Computed values

- orthorhombic Sc3GeSe2 in Immm, #71: r²SCAN bulk modulus 84 GPa
- orthorhombic LiNi2Rh in Cmmm, #65: r²SCAN rigidity modulus 78 GPa, elastic modulus 202 GPa
- orthorhombic K2CoPt2S4 in Fmmm, #69: HSE theoretical band gap Eg 1.99 eV
- monoclinic BiInTe in P21/m, #11: HSE theoretical band gap Eg 0.74 eV
- Ruddlesden-Popper Ba3Zr2S7 in I4/mmm, #139: r2SCAN+rVV10 rigidity modulus 35 GPa, elastic modulus 88 GPa; vs experiment: Ba3Zr2S7 (P42/mnm): Young's modulus = 69 GPa (nanoindentation of a single crystal)
- chalcopyrite ZnGeAs2 in I-42d, (100) surface: r²SCAN specific surface energy 0.80 J/m2
- orthorhombic Ti3Al5 in Pmmm, #47, (001) slab: r²SCAN specific surface energy 1.69 J/m2
- trigonal Zn4MnS5 in P3m1, #156: r²SCAN rigidity modulus 31 GPa, elastic modulus 81 GPa
- monoclinic Ag2InGaTe2Se2 in C2, #5: r2SCAN+rVV10 magnetization M 0.00 μB/atom
- monoclinic SrSeO3 in P21/m, #11: HSE theoretical min. direct gap 5.15 eV
- tetragonal In4GeSb2Te in I-42m, #121, (101) slab: r²SCAN specific surface energy 0.51 J/m2
- tetragonal Tm4Si2O7S3 in I41/amd, #141: HSE V/N 13.9 Å³ per atom; vs experiment: volume = 14.05 Å³/atom (diffraction)